compound	space group	case	theory	V/N [A^3/atom]	experiment
HgNaP	P4/nmm, #129	-	r2SCAN	22.4	-
VO2 (vanadium dioxide)	I4_1/amd, #141	-	PBEsol	10.6	VO2 (P21/c): volume = 9.79 Å³/atom (diffraction)
Hf3Ge2	P4/mbm, #127	+2.4% strain applied along the [110] axis	r2SCAN	18.9	-
ordered Ba0.75Sr0.25Si2	Cmmm, #65	-	PBEsol	23.9	-